Calculated properties

compound, symmetry, theory, result, expt.
pyrite-type PtSb₂, Pa-3, rev-vdW-DF2, unit-cell edge length a 6.527 angstrom, a = 6.44 Å
rock salt ThS, -, HSE06+D3, unit-cell edge length a 5.616 angstrom, a = 5.685 Å (cubic)
KEuSiS₄, P2₁, optB88-vdW, unit-cell edge length a 6.556 angstrom; b 6.569 angstrom; length of lattice vector c 8.567 angstrom; lattice angle β 108.04 deg, -
tetragonal PdS, -, PBE, unit-cell edge length a 6.511 angstrom, "a = 6.43, c = 6.63 Å (tetragonal)"